{"compound": "tetragonal WO₃", "space_group": "P4/nmm", "observed": "WO3 (phase not stated): band gap 2.7 eV (indirect, approximate)", "method": "sX-LDA", "computed maximum bandgap in the neighbourhood of the Fermi energy [eV]": 1.351, "computed occupied-unoccupied gap [eV]": 1.351}
{"compound": "Ba3InSe4Cl", "space_group": "I4/mcm", "system": "neutral Ba vacancy (9-fold site), 36-atom cell", "method": "DD-PBE0", "computed maximum bandgap in the neighbourhood of the Fermi energy [eV]": 2.873, "largest atomic spin magnetic moment [μB]": 0.173}
{"compound": "orthorhombic NaScP₂S₆", "space_group": "Fdd2", "method": "DFT-HSE06", "computed maximum bandgap in the neighbourhood of the Fermi energy [eV]": 3.764, "computed occupied-unoccupied gap [eV]": 3.764}
{"compound": "trigonal CaCo₂P₂", "space_group": "P3₂21", "system": "substitutional Rh on the Co site (RhCo) (site 2 of 2), 1 of 12 replaced", "method": "HISS", "remark": "doubtful: the k-points may have missed a band edge, or a crossing of bands", "computed maximum bandgap in the neighbourhood of the Fermi energy [eV]": 0.832, "computed occupied-unoccupied gap [eV]": 0.832}
{"compound": "Ba2In2O5", "space_group": "C2/c", "system": "Zn substituting for In, 1 in 8", "observed": "Ba2In2O5 (Ima2): optical gap 2.94 eV (at an unstated temperature, by diffuse reflectance spectroscopy, on a polycrystal)", "method": "DFT-HSE06", "remark": "doubtful", "computed maximum bandgap in the neighbourhood of the Fermi energy [eV]": 1.722}
{"compound": "ilmenite-type MgGeO₃", "system": "substitutional Er on the Mg site (ErMg), 1 of 8 replaced", "observed": "undoped MgGeO3 (Pbca): optical gap 5.68 eV (polycrystal, 295 K, diffuse reflectance)", "method": "DFT-r2SCAN", "remark": "doubtful", "computed maximum bandgap in the neighbourhood of the Fermi energy [eV]": 1.243}
{"compound": "HP-Bi2O3", "space_group": "P31c", "system": "As substituting for Bi (3-fold site), 1 in 16", "observed": "undoped Bi2O3 (β): band gap 2.75 eV (powder, particles about 150 nm)", "method": "DFT (LDA)", "computed maximum bandgap in the neighbourhood of the Fermi energy [eV]": 1.548, "computed occupied-unoccupied gap [eV]": 1.548}
{"compound": "rhombohedral Zn₂Cr₃GaSe₈", "space_group": "R3̄m", "system": "neutral Ga-on-Cr antisite defect (GaCr), simulation box of 28 atoms", "method": "DFT-HSE06", "remark": "not the ground state", "computed maximum bandgap in the neighbourhood of the Fermi energy [eV]": 1.075, "computed occupied-unoccupied gap [eV]": 1.075, "total magnetization of the cell [μB]": 15, "largest atomic spin magnetic moment [μB]": 3.126}